{"compound": "VFeCoZn", "space_group": "F-43m", "method": "DFT (PBEsol)", "remark": "without LO-TO splitting", "top zone-centre optical mode [cm-1]": 280}
{"compound": "LaSc2Ga3", "space_group": "P4/mmm", "system": "ε_biax = +0.8% in the (001) plane", "method": "hybrid DFT (HSE06)", "remark": "without LO-TO splitting", "top zone-centre optical mode [cm-1]": 228}
{"compound": "GaAl3BAs5", "space_group": "R3m", "system": "+1.5% biaxial strain in the (0001) plane, other dimensions held", "method": "PET-MAD-S 1.6 (machine-learned potential)", "remark": "without LO-TO splitting", "top zone-centre optical mode [cm-1]": 610}
{"compound": "Y2ZrIn2", "space_group": "Immm", "method": "DFT (PBEsol)", "remark": "without LO-TO splitting", "top zone-centre optical mode [cm-1]": 187}
{"compound": "MgYPt4", "space_group": "F-43m", "method": "DFT (PBEsol)", "remark": "without LO-TO splitting", "top zone-centre optical mode [cm-1]": 254}
{"compound": "rutile HfO2", "system": "ε_biax = +1% in the (001) plane", "method": "DFT (PBEsol)", "remark": "without LO-TO splitting", "top zone-centre optical mode [cm-1]": 780, "experiment": "unstrained HfO2 (P21/c): highest zone-centre phonon = 773 cm⁻¹ (Raman scattering)"}
{"compound": "Li2SiS3", "space_group": "Cmc21", "method": "r²SCAN+D3(BJ)", "remark": "without LO-TO splitting", "top zone-centre optical mode [cm-1]": 600}
{"compound": "Ba4PbO5", "space_group": "I4", "method": "DFT (r2SCAN)", "remark": "without LO-TO splitting", "top zone-centre optical mode [cm-1]": 405}
{"compound": "MgSc2Pd3", "space_group": "P4/mmm", "system": "+3.6% uniaxial strain along [110], other dimensions held", "method": "hybrid DFT (HSE06)", "remark": "without LO-TO splitting", "top zone-centre optical mode [cm-1]": 266}
{"compound": "Pt3Au2", "space_group": "P-3m1", "system": "+3% (11-20) biaxial strain, out-of-plane dimension fixed", "method": "DFT (PBEsol)", "remark": "without LO-TO splitting", "top zone-centre optical mode [cm-1]": 134}
{"compound": "SnSTe", "space_group": "P6_3mc", "method": "HSE06+D3(BJ)", "remark": "without LO-TO splitting", "top zone-centre optical mode [cm-1]": 300}
{"compound": "HfSnO", "space_group": "P3m1", "method": "DFT (PBEsol)", "remark": "without LO-TO splitting", "top zone-centre optical mode [cm-1]": 401}